Simulation summary

When CsCuZrS3 (Cmcm) is measured, a = 3.781 Å (single crystal, 293 K, single-crystal X-ray diffraction, on the paper's own axes). We ran vdW-DF3-opt2 on orthorhombic CsCuZrS<sub>3</sub> in Cmcm, #63 and found that its lattice constant a is 3.760 Å, its lattice constant b is 15.238 Å and its lattice constant c is 9.789 Å.

When Ba2ZnV2O8 in P21/c is calculated with vdW-DF-cx, the lattice constant a is 7.867 Å, the lattice constant b is 16.069 Å, the lattice constant c is 6.145 Å and the cell angle β is 90.37 degrees.

Experimentally, Cr3Si (Pm-3n) has a = 4.564 Å (A15, X-ray diffraction). When Cr3Si in Pm-3n is calculated with DFT (LDA), the lattice constant a is 4.427 Å.

Measurements on Ti2GaN (P63/mmc) find a = 3, c = 13.3 Å. When Ti2GaN in P63/mmc is calculated with r²SCAN0, the lattice constant a is 2.971 Å and the lattice constant c is 13.232 Å.